Computed values

When wurtzite boron monoarsenide (-0.5% biaxial strain in the (10-10) plane) is calculated with DD-r2SCANH, the calculated minimum direct band gap is 2.961 eV. When unstrained BAs (zinc blende, F-43m) is measured, the smallest direct gap is 4.12 eV (300 K, spectroscopic ellipsometry).
When CdZn3Se4 (P3m1) (on the lattice of CdZn3S4) is calculated with optB88-vdW, the calculated minimum direct band gap is 1.196 eV. In experiments on CdZn3Se4 (alloy, F-43m), the band gap is 2.46 eV (film, 15 K, photoluminescence).
We ran rVV10 on beta-divanadium pentoxide (+2.4% biaxial strain in the (001) plane) and found that its calculated minimum direct band gap is 1.687 eV. Experiment gives unstrained V2O5 (Pmmn) a smallest direct gap of 2.3 eV (powder, diffuse reflectance).
We ran r2SCAN+D3(BJ)-ATM on KInO₂ (P6₃/mmc) and found that its calculated minimum direct band gap is 2.993 eV.
We ran HSE06 on NaLiZnGeSe4 (Pc) and found that its calculated minimum direct band gap is 2.780 eV.
When ZrSe2I2 (C2/m) (+1% biaxial strain in the (001) plane) is calculated with evGW@r2SCAN, the calculated minimum direct band gap is 2.637 eV.
When Ba2ZrGeO6 (P4/mmm) is calculated with HSE06, the calculated minimum direct band gap is 3.757 eV.
We ran HSE06 on ordered BeCd₀.₅Zn₁.₅Te₃ (P3m1) (+4.5% shear strain between [1-100] and [11-20]) and found that its calculated minimum direct band gap is 2.049 eV, its E_strained − E_unstrained is 4.955 meV atom⁻¹ and its shear stress is 1.200 GPa.
We ran HSE06 on KRbMg₃GeP₄ (P2) (-1.2% uniaxial strain along [001]) and found that its calculated minimum direct band gap is 2.039 eV, its E_strained − E_unstrained is 0.306 meV atom⁻¹ and its uniaxial normal stress (compression negative) is -0.334 GPa.
When Cu6TaVTe8 (P-4m2) is calculated with HSE06, the calculated minimum direct band gap is 1.621 eV and the hole effective mass m_h* harmonically averaged over directions is 0.422 mₑ.
When Bi₃O₄Br (P4/mmm) is calculated with GW (G0W0 from r2SCAN), the calculated minimum direct band gap is 2.425 eV and the median optical transition energy is 6.802 eV.
We ran HSE06 on ordered MgGa₁.₅Al₀.₅O₄ (R3m) (-1.5% biaxial strain in the (0001) plane) and found that its calculated minimum direct band gap is 5.124 eV.